{"formula": "YPo", "sg": "R-3m", "xc": "DFT (PBEsol)", "mass per unit volume [g/cm³]": 8.094, "⟨dNN⟩ [Å]": 3.127, "a [Å]": 4.383, "c [Å]": 11.02, "mean bond length between the Y site and its 6 nearest neighbours [Å]": 3.127}
{"formula": "MgNbCu4", "sg": "F-43m", "case": "on the lattice of MgHfCu4", "xc": "r2SCAN meta-GGA", "⟨dNN⟩ [Å]": 2.603, "mean bond length between the Nb site and its 16 nearest neighbours [Å]": 2.921}
{"formula": "TiVSn2S8", "sg": "P2/m, #10", "xc": "rev-vdW-DF2", "density of states N(E) averaged over approximately EF ± 0.4 eV [states/eV per atom]": 0.395, "spin polarisation near the Fermi level [%]": 31.80, "maximum local spin moment [μ_B]": 0.669}
{"formula": "C12H12Br2Cl2CuN2", "sg": "P-1, #2", "xc": "rVV10", "maximum local spin moment [μ_B]": 0.477}
{"formula": "SrLa2Zn3Ag3", "sg": "P-62m, #189", "xc": "WC", "calculated band gap [eV]": 0.00}
{"formula": "Bi2RuTiO6", "sg": "R-3m, #166", "case": "at 1.5 GPa", "xc": "r2SCAN meta-GGA", "cell volume per atom [Å³ per atom]": 12.7}
{"formula": "La3YSc2O6", "sg": "C2/m, #12", "case": "-1% uniaxial strain along [001]", "xc": "r2SCAN meta-GGA", "a [Å]": 6.647, "b-axis lattice constant [Å]": 11.56, "c [Å]": 6.578, "mass per unit volume [g/cm³]": 4.804, "⟨dNN⟩ [Å]": 2.147, "shortest Y–neighbor distance in the first coordination shell [Å]": 2.134}
{"formula": "CrPt4CoP", "sg": "P4/mmm, #123", "xc": "r2SCAN meta-GGA", "remark": "doubtful", "VRH shear modulus G [GPa]": 77.70, "Young's modulus E in the Hill approximation [GPa]": 207.3, "C11 [GPa]": 296.0, "C12 [GPa]": 206.2, "C13 [GPa]": 141.6, "C33 [GPa]": 307.8}
{"formula": "CaBi2S4", "sg": "R-3m, #166", "xc": "DFT-LDA", "C13 [GPa]": 38.56, "C33 [GPa]": 70.24, "C44 [GPa]": 42.90, "Poisson's ratio (Hill)": 0.256}
{"formula": "PbMoO4", "sg": "I4_1/amd, #141", "xc": "DFT (PBEsol)", "bulk modulus B [GPa]": 69, "experiment": "PbMoO4 (scheelite, I41/a): bulk modulus 64 GPa (single crystal, single-crystal x-ray diffraction up to 4 GPa)"}
{"formula": "ScTe4", "sg": "P4/mcc, #124", "xc": "DFT (PBEsol)", "remark": "doubtful", "density of states N(E) averaged over approximately EF ± 0.2 eV [states/eV per atom]": 0.345}
{"formula": "Be5Fe", "sg": "F-43m, #216", "case": "+1.5% uniaxial strain along [001]", "xc": "DFT-LDA", "net magnetic moment μ [μ_B/atom]": 0.20}
{"formula": "W3ZrS8", "sg": "P-6m2, #187", "case": "on the lattice of W3VS8", "xc": "LDA (VWN)", "density of states N(E) averaged over approximately EF ± 0.4 eV [states/eV per atom]": 0.153}
{"formula": "Sr2CuGa", "sg": "R3m, #160", "xc": "HSE06 hybrid DFT", "remark": "doubtful: it includes the strain energy of another functional's geometry", "E_form [eV atom⁻¹]": -0.25}
{"formula": "AgCu2LaBi2", "sg": "P-3m1", "xc": "DFT (PBEsol)", "density of states N(E) averaged over approximately EF ± 0.2 eV [states/eV per atom]": 0.132}
{"formula": "beta-TaNO", "case": "+0.75% shear strain between [001] and [010]", "xc": "DFT (PBEsol)", "elastic strain energy [meV atom⁻¹]": 0.215, "tangential stress [GPa]": 0.868}
{"formula": "Yb2O2S", "sg": "P-3m1, #164", "case": "at 3 GPa", "xc": "PET-OMat-S (machine-learned potential)", "cell volume per atom [Å³ per atom]": 15.3}
{"formula": "Ti2Cr2CN3", "sg": "Cmm2, #35", "xc": "MACE-MPA-0 (machine-learned potential)", "VRH shear modulus G [GPa]": 123.1, "Young's modulus E in the Hill approximation [GPa]": 314.0, "Poisson's ratio (Hill)": 0.275, "isotropic aggregate VP [km/s]": 8.222, "transverse sound velocity vt of the polycrystalline aggregate [km/s]": 4.579, "Debye temperature from elastic constants [K]": 730.6}
{"formula": "Cs4KCuO2Se", "sg": "P4/mmm", "xc": "SevenNet-l3i5 (machine-learned potential)", "bulk modulus B [GPa]": 20}
{"formula": "Li3MgMo2Pd18", "sg": "I4mm, #107", "xc": "r2SCAN meta-GGA", "cell volume per atom [Å³ per atom]": 14.7}
{"formula": "Ga4Al3As7", "sg": "C2, #5", "case": "C2 order with 62% unlike pairs", "xc": "DFT (PBEsol)", "direction-averaged hole mass mh (harmonic mean) [mₑ]": 0.145}
{"formula": "HfSeBr2", "sg": "R3m, #160", "xc": "GLLB-SC", "direction-averaged hole mass mh (harmonic mean) [mₑ]": 2.884}
{"formula": "infinite-layer NdNiO2", "xc": "DFT (PBEsol)", "cell volume per atom [Å³ per atom]": 11.9, "experiment": "volume 12.61 Å³/atom (diffraction)"}
{"formula": "Ag2Sn3", "sg": "P6_3/mmc, #194", "xc": "optB88-vdW", "density of states N(E) averaged over approximately EF ± 0.2 eV [states/eV per atom]": 0.446}
{"formula": "Ru2PdNi3GeSi2", "sg": "Ama2, #40", "case": "at 6 GPa", "xc": "PET-OMat-S (machine-learned potential)", "cell volume per atom [Å³ per atom]": 12.3}
{"formula": "La2Cr3Si", "sg": "P6_3/mmc, #194", "xc": "DFT (PBEsol)", "remark": "without LO-TO splitting", "highest Γ-point phonon frequency [1/cm]": 360}
{"formula": "PdHg2Zn2", "sg": "R-3m", "xc": "PET-OMat-S (machine-learned potential)", "remark": "without LO-TO splitting", "highest Γ-point phonon frequency [1/cm]": 134}
{"formula": "HfZnBi", "sg": "I4/mmm, #139", "xc": "r2SCAN-L", "E_form [eV atom⁻¹]": -0.15}
{"formula": "Y3PdNiCuSi3", "sg": "P-6", "case": "-2.4% biaxial strain in the (0001) plane", "xc": "HISS", "calculated band gap [eV]": 0.00}
{"formula": "Fe3Co3Pt2", "sg": "P4mm, #99", "xc": "SCAN+rVV10", "net magnetic moment μ [μ_B/atom]": 1.87}
{"formula": "Fe2CoAlC", "sg": "P4/mmm, #123", "case": "at 3 GPa", "xc": "HSE06 hybrid DFT", "net magnetic moment μ [μ_B/atom]": 1.17}
{"formula": "PdGeS2Te", "sg": "C2/m", "xc": "HSE06 hybrid DFT", "calculated band gap [eV]": 1.67}